First-principles data

YTiO3 (No. 194) by PBEsol => cell volume per atom 12.5 Å^3/atom; vs measured: YTiO3 (Pnma): volume 11.47 Å³/atom (127 K, diffraction)
Cd2InGaO5 (No. 194), +1.6% biaxial strain in the (10-10) plane by PBE => cell volume per atom 14.3 Å^3/atom
ordered W0.5Mo0.5N (No. 25) by PBE => cell volume per atom 10.3 Å^3/atom
ordered GaAs0.2Sb0.8 (No. 119) by PBE => cell volume per atom 28.7 Å^3/atom
HfZr2TiO8 (No. 6), -3% biaxial strain in the (001) plane by PBEsol => cell volume per atom 19.3 Å^3/atom
CrTaNbC3 (No. 156) by LDA => cell volume per atom 10.0 Å^3/atom
TiO2-B, +1.2% biaxial strain in the (010) plane by PBEsol => cell volume per atom 12.0 Å^3/atom; vs measured: unstrained TiO2 (P42/mnm): volume 10.41 Å³/atom (diffraction)
Na (Im-3m) by PBE => cell volume per atom 37.0 Å^3/atom; vs measured: volume 37.98 Å³/atom (78 K, diffraction)
BaCaCd2Si2 (No. 25) by PBE => cell volume per atom 27.9 Å^3/atom
BaSrTi2O6 (No. 99), +0.8% biaxial strain in the (001) plane by PBE => cell volume per atom 12.9 Å^3/atom
ordered Ga0.5Al0.5As (No. 156) by SCAN => cell volume per atom 22.8 Å^3/atom
hcp Y by PBE => cell volume per atom 32.8 Å^3/atom; vs measured: volume 33.79 Å³/atom (diffraction)
zincblende AlP (No. 216) by GFN1-xTB (tight binding) => cell volume per atom 21.5 Å^3/atom
Sc3In2GaN6 (No. 156) by PBEsol => cell volume per atom 11.4 Å^3/atom
YAgSTe (No. 25), -1% biaxial strain in the (001) plane by PET-OMat-S+D3(BJ) (machine-learned potential) => cell volume per atom 24.4 Å^3/atom
SrCuZnGe2 (No. 119), -0.75% biaxial strain in the (001) plane by PET-MAD-S 1.6 (machine-learned potential) => cell volume per atom 18.9 Å^3/atom
h-BN, +0.75% uniaxial strain along [1-100] by rVV10 => cell volume per atom 9.2 Å^3/atom; vs measured: unstrained BN (P63/mmc): volume 9.04 Å³/atom (diffraction)
Au2P3 (No. 12), -0.8% uniaxial strain along [010] by PET-MAD-S 1.6 (machine-learned potential) => cell volume per atom 19.1 Å^3/atom; vs measured: unstrained Au2P3 (C2/m): volume 18.77 Å³/atom (diffraction)
Pt3PdGe2Si2 (No. 6), +1% biaxial strain in the (001) plane by SevenNet-0 (machine-learned potential) => cell volume per atom 16.3 Å^3/atom
hexagonal close-packed Os by PBE => cell volume per atom 14.1 Å^3/atom; vs measured: volume 13.99 Å³/atom (diffraction)
Ag2CuSn (No. 187) by r²SCAN => cell volume per atom 18.1 Å^3/atom
In2GaP2As (P3m1), +1% biaxial strain in the (10-10) plane by PET-OMAD-S (machine-learned potential) => cell volume per atom 24.8 Å^3/atom
NbMoN2 (No. 164), -3% biaxial strain in the (0001) plane by PET-MAD-S 1.6 (machine-learned potential) => cell volume per atom 9.9 Å^3/atom
Y3Ni6Si2 (No. 229) by SevenNet-0 (machine-learned potential) => cell volume per atom 15.4 Å^3/atom
orthorhombic tridymite (SiO2) (No. 20) by PBE => cell volume per atom 15.8 Å^3/atom; vs measured: volume 15.08 Å³/atom (diffraction)
KLaZrTiO6 (I-4), -1.5% biaxial strain in the (001) plane by PBEsol => cell volume per atom 12.4 Å^3/atom
ordered CoGe0.5Si0.5 (No. 4), +0.5% biaxial strain in the (001) plane by SevenNet-0 (machine-learned potential) => cell volume per atom 11.7 Å^3/atom
MgCd2Zn3O6 (No. 156), -1% biaxial strain in the (0001) plane by MACE-MPA-0 (machine-learned potential) => cell volume per atom 13.7 Å^3/atom
Ni2GeSi (Pmc21) by PBEsol => cell volume per atom 12.5 Å^3/atom
Cd2Zn2Se3Te (Pm) by PET-OMAD-S (machine-learned potential) => cell volume per atom 26.6 Å^3/atom
Li3LaBi2 (No. 164), -1% biaxial strain in the (0001) plane by r2SCAN+D3(BJ)-ATM => cell volume per atom 23.7 Å^3/atom; vs measured: unstrained Li3LaBi2 (P-3m1): volume 24.06 Å³/atom (200 K, diffraction)
Hf3GeO8 (No. 215) by revTPSS => cell volume per atom 10.6 Å^3/atom